{"formula": "simple cubic Bi", "experiment": "Bi (R-3m): volume = 35.39 Å³/atom (diffraction)", "xc": "r²SCAN+rVV10", "volume [Å3/atom]": 34.0}